Q: What does DFT-PBE give for Pt2YB (No. 180)?
A: The mean atomic volume is 16.5 A^3/atom.

Experiment gives CuAsS (Pnma) a volume of 19.37 Å³/atom (diffraction).
Task: estimate the DFT-r2SCAN result for lautite (CuAsS).
Answer: mean atomic volume 19.2 A^3/atom

Q: What does DFT-r2SCAN give for Rh2NaB2 (No. 70)?
A: The mean atomic volume is 14.0 A^3/atom.

Q: What does r2SCANh give for CsAs3O4Cl2 (No. 1)?
A: The mean atomic volume is 24.5 A^3/atom.

Q: What does DFT-HSE06 give for RbZn2BO3Cl2 (No. 155)?
A: The mean atomic volume is 22.1 A^3/atom.

As measured, Rh5Hf3 (Pbam) has a volume of 15.90 Å³/atom (diffraction).
Task: estimate the DFT-r2SCAN result for Rh5Hf3 (No. 55).
Answer: mean atomic volume 16.1 A^3/atom

Task: estimate the DFT-r2SCAN result for CrV3Si8 (No. 21) (no spin).
Answer: mean atomic volume 12.3 A^3/atom

Task: estimate the DFT-PBE result for half-Heusler BiIrHf.
Answer: mean atomic volume 22.5 A^3/atom

Q: What does r2SCAN+rVV10 give for InSc2Cl5F2 (No. 12)?
A: The mean atomic volume is 22.6 A^3/atom.

Q: What does r2SCAN+U give for KNiF4 (Cmcm)?
A: The mean atomic volume is 13.3 A^3/atom.

Q: What does DFT-PBE give for Al2RbI7 (No. 43)?
A: The mean atomic volume is 89.7 A^3/atom.

Q: What does r2SCAN+D4 give for SiCNCl3 (No. 160)?
A: The mean atomic volume is 26.8 A^3/atom.

Task: estimate the r2SCAN+rVV10 result for BiBa3Br3 (No. 221).
Answer: mean atomic volume 44.6 A^3/atom

Q: What does r2SCAN+D4 give for SbBr4Cl (No. 2)?
A: The mean atomic volume is 31.7 A^3/atom.

Q: What does DFT-r2SCAN give for RuRbTeO6 (No. 74)?
A: The mean atomic volume is 14.4 A^3/atom.

Task: estimate the r2SCAN+rVV10 result for AgCrK4As3 (No. 11).
Answer: mean atomic volume 28.9 A^3/atom